Computed values

| formula | space group | case | method | remark | result | experiment |
|---|---|---|---|---|---|---|
| TiRh3 | Pm-3m | (111) surface, 11.0 Å film | DFT (LDA) | - | average DOS within approximately ±0.2 eV of the Fermi level 1.056 states/eV per atom | - |
| Pt (platinum) | Fm-3m | (311) face, 5.9 Å film | DFT (LDA) | doubtful: it includes the strain energy of another functional's geometry | E_surf 2.25 J/m2 | Pt (Fm-3m): mean surface energy 2.49 J/m² (by extrapolating the liquid's surface tension to 0 K) |
| AgLa3SiSe7 | P63 | - | CAM-B3LYP | - | computed largest energy gap near the Fermi level 5.395 eV; computed HOMO-LUMO gap 5.395 eV | - |
| Pd7Cu5 intermetallic | C2/m | - | HSE12s | - | average DOS within approximately ±0.4 eV of the Fermi level 0.504 states/eV per atom | - |
| Y5RhPd4 intermetallic | P4/mmm | (101) face, 10.1 Å film | DFT (r2SCAN) | - | mean distance to the closest neighbouring atom 2.858 angstrom; separation of the film's two opposite outermost atomic planes 9.273 angstrom; shortest interatomic distance 2.654 angstrom | - |
| Ta2Te3 | C2/m | sheet, 2 layers | r²SCAN+D3(BJ)-ATM | - | average DOS within approximately ±0.2 eV of the Fermi level 0.349 states/eV per atom | - |
| tantalum niobium indium selenide Ta2NbIn2Se6 | R32 | - | DFT-PBEsol | - | lowest Γ-point phonon frequency excluding acoustic modes (imaginary reported as negative) 30.22 cm⁻¹ | - |
| Y2Te3 | Fddd | (001) surface, 6.4 Å film | DFT (r2SCAN) | - | ionization potential 4.99 eV | - |
| indium gallium aluminum nitride InGa4AlN6 | R3 | - | DFT (r2SCAN) | - | computed largest energy gap near the Fermi level 2.128 eV; computed HOMO-LUMO gap 2.128 eV | - |
| strontium palladium gold arsenide SrPdAuAs2 | P4/nmm | - | PET-MAD-S 1.6 (machine-learned potential) | - | mean atomic volume 20.9 A^3/atom | - |
| Ta6Ru5Rh intermetallic | C2/m | - | DFT (r2SCAN) | - | average DOS within approximately ±0.4 eV of the Fermi level 0.594 states/eV per atom | - |
| ordered Sn0.0625Si0.4375Ge0.5 | C2 | arsenic atom occupying a germanium lattice site (As_{Ge}) (site 2 of 4), 1 in 24 | DFT (r2SCAN) | - | cell parameter a 7.934 angstrom; lattice parameter b 11.25 angstrom; c-axis lattice parameter 7.929 angstrom; average distance from the impurity site to the 4 nearest atoms 2.474 angstrom; relative change in mean atomic volume 0.036 % | - |